formula & space group & functional & remark & result & experiment \\
\hline
CaBaP & P4/nmm & mBEEF & - & volume 31 Å³/atom & - \\
ordered In$_{0.8}$Ga$_{0.2}$N & R$\bar{3}$m & MACE-MPA-0 (machine-learned potential) & - & volume 12 Å³/atom & - \\
NbTaPb$_4$Li$_6$N$_8$ & C2 & PET-MAD-S 1.6 (machine-learned potential) & - & shear modulus (Hill average) 26.17 GPa; Young's modulus (Hill average) 66.64 GPa; Poisson's ratio (Hill average) 0.273; longitudinal speed of sound in a polycrystal 3.504 km/s; transverse speed of sound in a polycrystal 1.956 km/s; elastic Debye temperature 261.4 K & - \\
AuCoNi$_2$Se$_8$ & C2/m & LDA & doubtful: it includes the strain energy of another functional's geometry & formation energy -0.2 eV/atom & - \\
VSi2 & I4/mmm & HSE06 & - & bulk modulus 195 GPa & VSi2 (P6222): bulk modulus = 167.2 GPa (single crystal, Hill average of measured single-crystal elastic constants) \\
Mo$_2$Ni$_2$Si$_3$Ge & P4mm & r2SCAN & - & density of states within about 0.2 eV of the Fermi level 0.681 states/eV per atom & - \\
In$_3$NP$_2$ & P3m1 & r2SCAN & - & volume 22 Å³/atom & - \\
SnTi$_3$ & Pmmn & r2SCAN & - & volume 18 Å³/atom & - \\